We ran r2SCAN on the (010) Zr₃RuW₂Si₃ surface (Amm2) (slab thickness = 18.3 Å) (remark: doubtful: it includes the strain energy of another functional's geometry) and found that its specific surface energy is 2.76 J m-2.

We ran PBEsol on a neutral vacancy on the antimony sublattice (V_Sb) in GaAl₂AsSb₂ (Cm) (30-atom host supercell) (remark: doubtful) and found that its net spin magnetisation per cell is 0.393 Bohr magnetons and its largest single-site spin moment (m_max) is 0.065 Bohr magnetons.

When a bismuth dopant on a molybdenum site (Bi_Mo) in LiMoC₂ (R-3m) (1/7 substitution) is calculated with SevenNet-0 (machine-learned potential), the substitution energy is 4.08 eV.

When the (010) ordered Ga₀.₇₅Al₀.₂₅As₀.₇₅Sb₀.₂₅ surface (Cm) (slab thickness = 6.1 Å) is calculated with PBEsol, the valence band maximum below the vacuum level is 5.00 eV.

When Hg₂GeSe₄ (C2) is calculated with optB88-vdW, the mean atomic volume is 28.1 Å³ per atom. As measured, Hg2GeSe4 (I-4) has a volume of 25.93 Å³/atom (diffraction).

When the (010) ordered Zr₀.₅Ti₀.₅O₂ surface (P2₁2₁2) (slab thickness = 10.3 Å) is calculated with WC, the EA is 3.80 eV.

We ran LDA on FeBi₂Se₄ (R-3m) and found that its mean atomic volume is 24.6 Å³ per atom.

When a sulfur dopant on a nitrogen site (S_N) (site 2 of 2) in β-Ge₃N₄ (P6₃/m) (doped with 12.5% sulfur) is calculated with PBEsol, the lattice constant a is 8.425 Å, the c-axis lattice parameter is 3.187 Å, the mean dopant-site bond length (CN = 3) is 2.288 Å and the change in average atomic volume is 11.47 %.

When the (100) surface of KNi2Se2 (I4/mmm) (5.8 Å film) is calculated with r2SCAN, the density of states within about 0.2 eV of the Fermi energy is 1.058 states/eV per atom.

We ran optB88-vdW on a neutral vacancy on the zirconium sublattice (V_Zr) in ZrBr₃ (P6₃/mcm) (Zr-rich limit, 24-atom supercell) (remark: doubtful: it includes the strain energy of another functional's geometry) and found that its formation energy E_f is 1.41 eV.

When the (001) rock salt RbBr surface (slab thickness = 17.0 Å) is calculated with PET-MAD-S 1.6 (machine-learned potential), the specific surface energy is 0.13 J m-2.

We ran r2SCAN+D3(BJ)-ATM on Ti₃F₆Br₄Cl₂ (C2/m) (remark: doubtful: the cell and its end members may not have kept one structure) and found that its enthalpy of mixing ΔH_mix from the Cmmm end members TiF₂Cl₂ and TiF₂Br₂ is 0.047 meV per atom.

When the (001) Na₂S surface (Pnma) (slab thickness = 16.6 Å) is calculated with r2SCAN (remark: doubtful: it includes the strain energy of another functional's geometry), the specific surface energy is 0.45 J m-2.

When the (001) surface of NaMgF3 (Pnma) (8.0 Å film) is calculated with PBEsol+D3(BJ), the valence band maximum below the vacuum level is 7.98 eV.

When the (110) WGeSi surface (I4mm) (slab thickness = 9.3 Å) is calculated with PBE, the specific surface energy is 1.92 J m-2.

We ran r2SCAN on the (110) MnCo surface (Pm-3m) (slab thickness = 4.0 Å) and found that its computed Eg is 0.00 eV.

When a sheet of CrSiTe₃ (R-3) (2L) is calculated with r2SCAN+rVV10, the EA is 4.54 eV.

When SnGe₂N₄ (P2₁/m) is calculated with PBEsol, the arithmetic mean of the Voigt and Reuss shear moduli is 55.80 GPa, the Young's modulus E in the Hill approximation is 150.0 GPa, the Poisson's ratio (Hill) is 0.344, the empirical Vickers hardness estimate is 8.426 GPa and the longitudinal wave velocity of the polycrystalline aggregate is 6.513 km/s.

When ordered In₀.₂₅Ga₀.₂₅Al₀.₅Sb₀.₇₅As₀.₂₅ (Pm) is calculated with PBE, the computed Eg is 0.17 eV.

When a zinc dopant on an aluminum site (Zn_Al) in YIrAl (Imma) (doped with 25% zinc) is calculated with PBEsol, the lattice constant a is 5.264 Å, the lattice constant b is 5.617 Å, the c-axis lattice parameter is 7.219 Å, the mean dopant-site bond length (CN = 6) is 2.666 Å and the change in average atomic volume is -0.610 %.

When ordered Mg₀.₅Zn₀.₅GeO₃ (R3) is calculated with RPBE, the mean atomic volume is 10.6 Å³ per atom.

When the (010) ordered Hf₀.₅Ti₀.₅Ge surface (Amm2) (slab thickness = 5.7 Å) is calculated with LDA (remark: doubtful: it includes the strain energy of another functional's geometry), the specific surface energy is 1.91 J m-2.

We ran HSE06@PBE on ordered GaP₀.₂As₀.₈ (Cm) and found that its computed largest gap near EF is 1.480 eV and its computed ε(lowest unoccupied) − ε(highest occupied) is 1.480 eV. As measured, GaP0.2As0.8 (alloy, F-43m) has a band gap of 1.62 eV (300 K).

We ran WC on a sheet of HfPt₃S₃Te₂Se₃ (remark: doubtful) and found that its valence band maximum below the vacuum level is 4.93 eV.

We ran PET-MAD-S 1.6 (machine-learned potential) on ordered ZnSi₀.₇₅Ge₀.₂₅N₂ (P1) and found that its K0 is 196 GPa.

We ran PET-OMat-S (machine-learned potential) on Fe3Ni2 (C2/m) and found that its ΔEf is 0.01 eV per atom.

When the (10-10) surface of TiNbC2 (R-3m) (5.4 Å film) is calculated with PET-OMAD-S (machine-learned potential), the specific surface energy is 3.93 J m-2.

When the (11-20) ordered Ta₀.₅Nb₀.₅C surface (P-6m2) (slab thickness = 6.0 Å) is calculated with PBEsol, the work function φ is 3.84 eV.

We ran LDA on In₂GaPAs₂ (Imm2) (remark: doubtful: it includes the strain energy of another functional's geometry) and found that its enthalpy of mixing ΔH_mix from the Imm2 end members Ga₃PAs₂ and In₃PAs₂ is 15.50 meV per atom.

We ran r2SCAN on the (110) CsCl-type LaZn surface (slab thickness = 5.3 Å) and found that its work function φ is 2.88 eV.

When zinc blende GaAs (F-43m) is calculated with HSE06, the computed Eg is 1.39 eV. Experimentally, it has a band gap of 1.43 eV (bulk).

When Ti₄PdPt₃Sn₄ (P-43m) is calculated with PET-OMAD-S (machine-learned potential), the ΔEf is -0.80 eV per atom.